Simulation summary

SnZrSe4 (I-4) | GGA-PBEsol | E_form -0.58 eV/atom
NbCuO3 (R-3c) | r²SCAN | E_form -2.15 eV/atom
TiCo2Al (P4/mmm) | MACE-MPA-0 (machine-learned potential) | E_form -0.55 eV/atom; vs experiment: TiCo2Al (Fm-3m): formation enthalpy -220 kJ/mol (powder, 298 K, high-temperature direct synthesis calorimetry)
PtPdGe2 (Pmn2_1) | GGA-PBE | E_form -0.44 eV/atom
Cd3SO6 (P21/m) | GGA-PBEsol (remark: doubtful: it includes the strain energy of another functional's geometry) | E_form -1.20 eV/atom
sodium bismuthate (R3c) | LDA | E_form -1.35 eV/atom
NiCo2Si6 (C2/m), C2/m site ordering | r²SCAN (remark: doubtful: it includes the strain energy of another functional's geometry) | E_form -0.43 eV/atom
La4O3Se3 (P2/m) | GGA-PBEsol | E_form -2.51 eV/atom
Ni2SbBr (P-4m2) | GGA-PBE | E_form 0.06 eV/atom
Nb2TaC3 (C2/m), C2/m atomic arrangement with 50% mixed pairs | SevenNet-0 (machine-learned potential) | E_form -0.47 eV/atom
TmMnCu5 (Pnma) | GGA-PBE | E_form -0.10 eV/atom
cubic calcium fluoride | PET-MAD-S 1.6+D3(BJ) (machine-learned potential) | E_form -4.31 eV/atom; vs experiment: formation enthalpy -1215 kJ/mol (fluorite, 298 K)
CuAg2Co (P2/m) | MACE-MPA-0 (machine-learned potential) | E_form 0.33 eV/atom
PtCo3Si4 (R3) | GGA-PBEsol | E_form -0.62 eV/atom
AlB4As5 (R3m) | rev-vdW-DF2 | E_form 0.03 eV/atom
Zn6Se3TeS2 (P2) | r²SCAN | E_form -0.64 eV/atom